| formula | symmetry | system | method | remark | result | experiment |
|---|---|---|---|---|---|---|
| MgCd2S3 | P3m1 | +1.2% (0001) biaxial strain | PET-OMAD-S (machine-learned potential) | - | average κL at 300 K 9.849 W/(m·K); lattice thermal conductivity perpendicular to the c axis at 300 K 11.33 W/(m·K); lattice thermal conductivity κL along c at 300 K 6.884 W/(m·K); κl,avg (300 K, no isotope scattering) 10.16 W/(m·K) | - |
| NaYRuH6 | F-43m | -2.4% (111) biaxial strain | hybrid DFT (HSE06) | - | theoretical Eg (direct) 4.032 eV | - |
| Ca2BiBr | R-3m | under uniaxial strain of -1% in the [0001] direction | DFT (LDA) | - | cell volume per atom 30.4 Å³/atom | - |
| VGe2I6 | C2/m | - | DFT (LDA) | - | orientationally averaged effective hole mass (harmonic average) 1.129 m_e; largest atomic spin magnetic moment 3.105 μ_B | - |
| ordered Mg2Ta0.5Nb0.5N3 | C2 | - | DFT (r2SCAN) | - | cell volume per atom 10.4 Å³/atom | - |
| Pd2Cu3In | P-62m | - | DFT (r2SCAN) | - | density ρ 10.00 g/cm^3; mean nearest-neighbor separation 2.654 Å; lattice constant a 4.779 Å; c-axis length 4.351 Å; average distance from the Pd site to its 12 nearest neighbors 2.705 Å | - |
| MnCo4Ga3 | R-3m | -2.4% (0001) biaxial strain | HISS | doubtful | cell volume per atom 13.4 Å³/atom | - |
| ErSF | P4/nmm | - | HSE12s | not the ground state | theoretical band-gap energy 0.00 eV | - |
| CaF2-type CoSi2 | - | +2% (110) biaxial strain | GFN1-xTB (tight binding) | - | cell volume per atom 13.9 Å³/atom | unstrained CoSi2 (Fm-3m): volume = 12.87 Å³/atom (diffraction) |
| AgPd3AuSn | P1 | - | DFT (PBEsol) | - | K0 163 GPa | - |
| SrAl4O7 | C2/c | -2% uniaxial strain along [010] | SevenNet-0 (machine-learned potential) | - | E_strained − E_unstrained 2.567 meV atom⁻¹; uniaxial stress (tension positive) -3.007 GPa | - |
| WO3 | Pbcn | at 9 GPa | hybrid DFT (HSE06) | doubtful: two programs disagree under PBEsol | theoretical band-gap energy 2.95 eV | WO3 (P21/c) at ambient pressure: band gap = 2.7 eV (indirect) |
| AgGaS2 | P3m1 | - | DFT (PBEsol) | - | minimum optical phonon frequency ω_min at the Γ point (imaginary modes negative) 59.59 1/cm | - |
| Ti2SiAsTe2 | P-4m2 | - | r2SCAN+D3(BJ) | without LO-TO splitting | ω_max(Γ) 357 1/cm | - |
| RuCoAl | Cmcm | +0.8% (001) biaxial strain | hybrid DFT (HSE06) | - | net magnetic moment μ 0.96 μB/atom | - |
| ordered Cd0.5Mg0.5Se | Pmc2_1 | - | HSE12s | - | theoretical band-gap energy 2.61 eV | - |